According to r2SCAN+rVV10, Hg8MoAs7P8 (space group P1) has a B0 of 31 GPa.

According to HSE, WBa3O6 (space group Fm-3m) has a calculated electronic band gap of 4.11 eV.

At the r²SCAN level, NbZr4C4 (space group I4/m) shows a B0 of 198 GPa.

According to r2SCAN+rVV10, a (0001) slab of CuCoZr2Ge2 (space group P3m1) (no spin) has a surface energy γ of 2.11 J/m2.

According to r²SCAN, ScMg3 (space group Fm-3m) has a mass density of 2.18 g/cm3, an E_hull (compound itself excluded from the hull) of -8 meV per atom, an atomization energy per atom of 2.32 eV per atom and a Fermi-level density of states of 0.52 per eV per atom.

At the r²SCAN level, Nb4PtSr23O32 (space group Pm) shows a ΔEf of -2.94 eV per atom.

At the r²SCAN level, a (20-1) slab of Ta3Te4S2 (space group C2/m) shows a surface energy γ of 0.04 J/m2.

At the HSE06+D3 level, In2CdSiAs4 (space group I-42m) shows a calculated electronic band gap of 1.18 eV.

At the r2SCAN, against HSE06's band edges level, lithium substituting for magnesium (LiMg) in olivine-type Mg2GeS4 shows a donor ionization energy of 2.63 eV, a depth of the defect's deepest level from the nearer band edge of 0.86 eV and an acceptor level above the VBM of 0.86 eV.

According to HSE, Zn4Cd11SrSe16 (space group I-42m) has a calculated fundamental gap including spin–orbit effects of 1.65 eV.

According to r2SCAN+rVV10, a (110) slab of Cd4OS3 (space group Pmn21) (remark: about 0.4 eV less on a face of like energy) has an E_vac − E_CBM (semilocal DFT) of 5.28 eV and an E_vac − E_VBM (semilocal DFT) of 6.43 eV.

According to HSE, ThCu2K2S4 (space group C2/m) has a calculated electronic band gap of 1.95 eV. In experiments on ThCu2K2S4 (C2/m), the band gap is 2.17 eV (optical measurement).

At the r2SCAN+rVV10 level, Ga3Sc5 (space group Pbam) (no spin) shows an atomic volume of 20.2 Å^3/atom.

According to RPBE, the (101) surface of CuZn2AlS4 (space group I-42m) (remark: on (101), next to Cu, S and Zn) has a dissociative chemisorption energy of H2 with fragments on neighbouring sites at the RPBE level of 0.07 eV.

According to HSE, langasite-type NbAl3Sr3Si2O14 has a calculated electronic band gap of 5.73 eV.

At the HSE level, Lu3LaS6 (space group P21/m) shows an atomic volume of 23.0 Å^3/atom.